Calculated properties

MgPSe3 (space group No. 148)
functional: r2SCAN+D3(BJ)
mean atomic volume: 23.7 Å³ per atom
experiment: volume = 23.91 Å³/atom (diffraction)

inverse Heusler Mn2RuSn, substitutional Ge impurity at the Sn site (GeSn), 1 in every 8 substituted
functional: PBEsol
remark: doubtful
electronic DOS in a window of about ±0.4 eV centered on the Fermi energy: 0.691 states/eV per atom
spin polarization near EF: 60.97 %
net spin magnetisation per cell: 16.05 Bohr magnetons
maximum atom-resolved spin moment: 3.230 Bohr magnetons

8H-zinc monosulfide (space group No. 186), substitutional I impurity at the S site (IS) (site 4 of 4), 12.5% I doping
functional: mBEEF
net spin magnetisation per cell: 0.969 Bohr magnetons
maximum atom-resolved spin moment: 0.273 Bohr magnetons

HfSn2S3Se3, atomically thin sheet
functional: TM
remark: doubtful
electron affinity (EA): 5.43 eV